{"compound": "wurtzite-derived GeMgN2", "system": "biaxial ε∥ = -2%, (001) plane", "method": "LDA", "lattice parameter a [Å]": 5.351, "cell parameter along the b axis [Å]": 6.434, "c lattice constant [Å]": 5.201, "D_calc [g/cm3]": 4.635, "average nearest-neighbour interatomic distance [Å]": 1.883, "min. N–1NN distance [Å]": 1.832, "experiment": "GeMgN2 (wurtzite-derived orthorhombic, Pna21): a = 5.494, b = 6.611, c = 5.166 Å (powder, on the paper's own axes); unstrained GeMgN2 (Pna21): density 4.41 g/cm³ (X-ray density, X-ray powder diffraction)"}
{"compound": "wurtzite MgTe", "space_group": "P63mc", "system": "1 GPa", "method": "MACE-MPA-0 (machine-learned potential)", "cell volume per atom [Å^3/atom]": 34, "experiment": "MgTe (P63mc) at ambient pressure: volume 33.00 Å³/atom (diffraction)"}
{"compound": "2H delafossite AgCoO2", "method": "PBE+U", "computed lowest direct band-gap energy E_dir [eV]": 1.869}
{"compound": "NbS5SeW2", "system": "nanosheet", "method": "r2SCAN+rVV10", "electronic density of states near the Fermi level (within about 0.2 eV) [states/eV per atom]": 0.323}
{"compound": "cubic NTi3Tl", "space_group": "Pm-3m", "method": "PBE", "bulk modulus [GPa]": 152}
{"compound": "monoclinic Al2B3N5", "space_group": "C2", "method": "PBEsol", "min. Al–1NN distance [Å]": 1.838, "d_max from Al to its first coordination shell [Å]": 1.865}
{"compound": "hexagonal BN", "space_group": "P-6m2", "method": "r2SCAN+rVV10", "remark": "doubtful: the k-points may have missed a band edge, or a crossing of bands", "electron band mass [m0]": 0.77}
{"compound": "ilmenite (FeO3Ti)", "method": "revTPSS", "remark": "doubtful: it includes the strain energy of another functional's geometry", "E − E(Cmcm) [meV per atom]": -96.21}
{"compound": "NbTaSi2", "space_group": "P4/mmm", "method": "LDA", "lowest optical phonon frequency at Γ (imaginary shown as negative) [cm⁻¹]": 45.91}
{"compound": "trigonal Pb6SSe3Te2", "space_group": "P3m1", "method": "r²SCAN", "computed band gap [eV]": 0.7}
{"compound": "orthorhombic GeO8Si3", "space_group": "Immm", "system": "uniaxially strained by -3% along [010]", "method": "PET-OMat-S (machine-learned potential)", "strain energy Es [meV per atom]": 12.02, "uniaxial stress (tension positive) [GPa]": -15.81}
{"compound": "tetragonal AgCl6Cs2Sb", "space_group": "I4/mmm", "method": "PET-MAD-S 1.6+D3(BJ) (machine-learned potential)", "cell volume per atom [Å^3/atom]": 30, "experiment": "AgCl6Cs2Sb (Fm-3m): volume 30.32 Å³/atom (213 K, diffraction)"}
{"compound": "rhombohedral Al3LuO6", "space_group": "R3", "method": "MACE-MPA-0 (machine-learned potential)", "cell volume per atom [Å^3/atom]": 10}
{"compound": "tetragonal Ca2HfO6Zr", "space_group": "P4/mmm", "method": "PBEsol", "remark": "doubtful", "mh* (harmonic average over directions) [m0]": 1.260}
{"compound": "SnGe6Si", "space_group": "P3m1", "method": "r²SCAN", "cell volume per atom [Å^3/atom]": 24}
{"compound": "Li3Al2Bi2", "space_group": "C2/m", "method": "PBEsol", "cell volume per atom [Å^3/atom]": 23}